Computed values

crystal  space group  case  method  remark  result  expt.
ordered Ta0.5Nb0.5N  #187  pressure: 12 GPa  vdW-DF-C09  -  volume 10.2 Å³/atom  -
Zn4Sn2SiGeN8  #1  -3% biaxial strain parallel to (001), zero out-of-plane strain  GGA-PBE  -  mean distance to the nearest neighbour 1.879 Å; shortest distance from Zn to its first shell of neighbours 1.990 Å; longest distance from Zn to its first shell of neighbours 2.083 Å  -
BaTeSe  #69  -0.5% isotropic strain within the (010) plane  GGA-PBEsol  -  longest distance from Te to its first shell of neighbours 2.754 Å; strain normal to the (010) plane 0.204 %  -
BaAgAs  P63/mmc  -  PBE+D3(BJ)  -  volume 27.2 Å³/atom  volume 27.32 Å³/atom (diffraction)
zinc-blende ZnS  F-43m  +1% biaxial strain in the (001) plane  CHGNet 0.3.0 (machine-learned potential)  without LO-TO splitting  highest zone-center phonon frequency 231 cm-1  unstrained ZnS (F-43m): highest zone-centre phonon 277 cm⁻¹ (Raman scattering at room temperature)
Sn2GeMgO4  -  nanosheet, uniaxial ε = -0.8% along the shortest lattice translation  r²SCAN+rVV10  doubtful  electron affinity 2.10 eV  -
NbWCN  Pmm2  -4.5% biaxial strain in the (010) plane, other dimensions held  PET-OMat-S (machine-learned potential)  -  lowest optical phonon at the zone centre (negative if imaginary) 214.3 cm⁻¹  -
ScInGa2O6  #146  +2.4% isotropic strain within the (0001) plane  GGA-PBE  -  lattice constant a 5.403 Å; lattice constant c 13.83 Å; density 5.629 g/cm³; mean distance to the nearest neighbour 2.056 Å; shortest distance from In to its first shell of neighbours 2.139 Å; longest distance from In to its first shell of neighbours 2.333 Å  -